Calculated properties

Calculations on CsNdZnSe$_3$ (Cmcm) with DFT (PBE) yield a D$_{calc}$ of 4.87 g/cm³.
Calculations on AgAl$_3$S$_5$ (P1) with HSE06 hybrid DFT yield a calculated E$_g$ (direct) of 4.00 eV.
Calculations on NaMn2F6 (P21/c) with r2SCAN meta-GGA yield a largest local moment of 3.77 μ_B, a magnetization of 0.93 T, an absolute value of the spin polarization at E$_F$ of 100 % and an energy by which FM order is favored over the best competing order of 5 meV per magnetic atom.
With r2SCAN meta-GGA, we obtain for Mn$_2$FeTaO$_6$ (R3) a D$_{calc}$ of 6.65 g/cm³, a ΔE vs. competing phases of 28 meV/atom and a cohesive energy of 5.90 eV atom⁻¹.
Calculations on triclinic lithium cobalt oxide (P1̄) with r2SCAN meta-GGA yield a V/N of 8.0 Å^3/atom. Experimentally, LiCoO2 (R-3m) has a volume of 8.06 Å³/atom (diffraction).
With r2SCAN+U, we obtain for LiMnF$_4$ (P2$_1$/c) a current spin polarization P (maximized over direction) of 0.0 %, a maximal altermagnetic spin-splitting energy of 0.00 eV, a mean altermagnetic spin-splitting energy ⟨ΔE⟩ of 0.000 eV and an E(lowest non-altermagnetic order) − E(lowest altermagnetic order) of -2.0 meV per magnetic atom.
Calculations on CaPbF4 (P4/mmm) with r2SCAN meta-GGA yield a net magnetic moment μ of 0.00 Bohr magnetons per atom.
Calculations on KAuI$_3$ (P2$_1$/c) with HSE06 hybrid DFT yield a calculated VBM–CBM gap of 0.87 eV.
Calculations on a Sr$_2$TiO$_4$(010) slab (Pnma) with r2SCAN meta-GGA yield a valence band maximum below the vacuum level of 4.26 eV.
Calculations on Li$_4$Cr$_2$O$_7$(O$_2$) (P1) (non-spin-polarized) with DFT (PBE) yield a D$_{calc}$ of 2.61 g/cm³ and a cohesive energy of 4.65 eV atom⁻¹.
Calculations on TlIn$_3$S$_5$ (C2/m) with HSE06 hybrid DFT yield a calculated VBM–CBM gap of 2.62 eV.
With r2SCAN+rVV10, we obtain for GdSI (Pmmn) a formation energy from the elements of -2.03 eV atom⁻¹.
With HSEsol, we obtain for Ag2WS4 (I-42m) a net magnetic moment μ of 0.00 Bohr magnetons per atom.
With DFT (PBE), we obtain for ScSbO$_4$ (Cmmm) a V/N of 12.2 Å^3/atom.
Calculations on Mn$_4$Al$_5$Cr$_3$O$_{16}$ (P2) with r2SCAN+U yield a calculated VBM–CBM gap of 3.04 eV.
Calculations on Sc2Mg4Ga3 (Amm2) with r2SCAN meta-GGA yield a net magnetic moment μ of 0.00 Bohr magnetons per atom.